Simulation summary

Q: What does r2SCANh give for ordered GaP0.4As0.4Sb0.2 (space group R3m, rhombohedral) (under 6 GPa)?
A: The theoretical lowest direct band-gap energy E_dir is 0.928 eV.

Q: What does hybrid DFT (HSE06) give for ordered InAs0.8Sb0.2 (space group I-4m2, tetragonal)?
A: The theoretical lowest direct band-gap energy E_dir is 0.210 eV.

Q: What does hybrid DFT (HSE06) give for RbCsZnO2 (space group I4mm, tetragonal)?
A: The theoretical lowest direct band-gap energy E_dir is 3.371 eV.

Q: What does hybrid DFT (HSE06) give for MgCu2SiSe4 (space group Pmn2_1, orthorhombic)?
A: The theoretical lowest direct band-gap energy E_dir is 2.117 eV.

Task: estimate the DFT-PBEsol result for TlSbCl6 (space group C2/m, monoclinic).
Answer: theoretical lowest direct band-gap energy E_dir 1.950 eV

Task: estimate the hybrid DFT (HSE06) result for Sr5Sb2OTe (space group P4/mmm, tetragonal).
Answer: theoretical lowest direct band-gap energy E_dir 1.510 eV, orientationally averaged effective hole mass (harmonic average) 0.259 m₀, polycrystalline shear modulus in the Voigt-Reuss-Hill approximation 25.82 GPa, E_Hill 63.82 GPa, elastic constant C11 82.91 GPa and elastic constant C12 21.06 GPa

Task: estimate the DD-RSH-CAM result for Mg2C3 (space group C2/m) (+3.6% uniaxial strain along [001]).
Answer: theoretical lowest direct band-gap energy E_dir 3.020 eV

Q: What does SCAN0 give for ordered AlP0.25As0.75 (space group Amm2, orthorhombic)?
A: The theoretical lowest direct band-gap energy E_dir is 2.958 eV.

Q: What does HISS give for In5NP4 (space group R3m, rhombohedral)?
A: The theoretical lowest direct band-gap energy E_dir is 0.294 eV.

Task: estimate the r2SCAN+rVV10 result for LiZnAsO4 (space group I-4) (on the lattice of LiZnPO4).
Answer: theoretical lowest direct band-gap energy E_dir 4.136 eV

Q: What does TASK give for wolframite-type GaTaO4?
A: The theoretical lowest direct band-gap energy E_dir is 4.958 eV.

Task: estimate the hybrid DFT (HSE06) result for ordered GaP0.8Sb0.2 (space group I-4, tetragonal).
Answer: theoretical lowest direct band-gap energy E_dir 2.265 eV

Task: estimate the DFT-PBEsol result for spinel CdGa2O4 (space group Fd-3m, cubic).
Answer: theoretical lowest direct band-gap energy E_dir 1.825 eV
Experiment gives it a band gap of 3.5 eV (powder, diffuse reflectance).

Q: What does hybrid DFT (HSE06) give for BeCdSSe (space group Pmm2, orthorhombic)?
A: The theoretical lowest direct band-gap energy E_dir is 2.538 eV and the orientationally averaged effective hole mass (harmonic average) is 0.406 m₀.

Q: What does B3PW91 give for RbKZnO2 (space group I4mm, tetragonal)?
A: The theoretical lowest direct band-gap energy E_dir is 3.816 eV.

Task: estimate the PBE0 result for CsRb2MgBr5 (space group Immm, orthorhombic).
Answer: theoretical lowest direct band-gap energy E_dir 5.698 eV

Task: estimate the r2SCANh result for AuSbO4 (space group I-4).
Answer: theoretical lowest direct band-gap energy E_dir 3.459 eV

Q: What does RS-DDH give for vacancy-ordered double perovskite Cs2SnBr6?
A: The theoretical lowest direct band-gap energy E_dir is 3.490 eV.

Task: estimate the LAK result for LuOBr (space group P4/nmm, tetragonal) (using the LaOBr cell parameters).
Answer: theoretical lowest direct band-gap energy E_dir 3.884 eV

Task: estimate the rev-vdW-DF2 result for GeSiO4 (space group I41md) (+1% uniaxial strain along [110]).
Answer: theoretical lowest direct band-gap energy E_dir 3.230 eV

Task: estimate the TASK result for Sr2AgAuO4 (space group C2/m, monoclinic).
Answer: theoretical lowest direct band-gap energy E_dir 1.481 eV

Task: estimate the hybrid DFT (HSE06) result for ordered Cd0.5Zn0.5Se (space group R3m, rhombohedral) (+2% biaxial strain parallel to (0001)).
Answer: theoretical lowest direct band-gap energy E_dir 1.676 eV, energy difference ΔE with respect to the unstrained lattice 5.758 meV/atom and mean in-plane stress σ∥ (positive = tensile) 1.892 GPa
Experiment gives unstrained Cd0.5Zn0.5Se (alloy, F-43m) a band gap of 2.1 eV (experimental value quoted from Adachi's 2009 compilation).

Q: What does hybrid DFT (HSE06) give for CdAl4P4Se (space group R3m, rhombohedral)?
A: The theoretical lowest direct band-gap energy E_dir is 3.094 eV.

Q: What does DFT-PBEsol give for Ba2FeH6 (space group Fm-3m, cubic)?
A: The theoretical lowest direct band-gap energy E_dir is 1.126 eV.

Task: estimate the MN15 result for Fe2Al3Ga (space group C2) (+0.5% biaxial strain in the (001) plane).
Answer: theoretical lowest direct band-gap energy E_dir 2.675 eV

Task: estimate the MS-B86bl result for LiNbRhGa (space group F-43m, cubic).
Answer: theoretical lowest direct band-gap energy E_dir 1.123 eV

Q: What does PBEsol+D3 give for B2AsSb (space group R3m, rhombohedral) (+2.4% biaxial strain parallel to (0001))?
A: The theoretical lowest direct band-gap energy E_dir is 1.111 eV.

Task: estimate the GW (G₀W₀@HSE06) result for ScAuGe (space group F-43m, cubic) (uniaxial [111] strain of -1.6%).
Answer: theoretical lowest direct band-gap energy E_dir 1.152 eV

Task: estimate the hybrid DFT (HSE06) result for LiZrPtGa (space group F-43m, cubic) (+4.5% (001) biaxial strain, out-of-plane dimension fixed).
Answer: theoretical lowest direct band-gap energy E_dir 2.001 eV

Task: estimate the HSE06+D3 result for C2BiO3 (space group C2/m, monoclinic).
Answer: theoretical lowest direct band-gap energy E_dir 3.868 eV

Task: estimate the rSCAN result for ordered LiCd0.5Zn0.5P (space group R3m, rhombohedral).
Answer: theoretical lowest direct band-gap energy E_dir 1.399 eV

Task: estimate the HSE06+D3(BJ) result for LiCuHfBr6 (space group R3, rhombohedral) (+0.75% shear, axes [1-100] and [0001]).
Answer: theoretical lowest direct band-gap energy E_dir 3.560 eV, energy difference ΔE with respect to the unstrained lattice 0.032 meV/atom and shear stress τ 0.048 GPa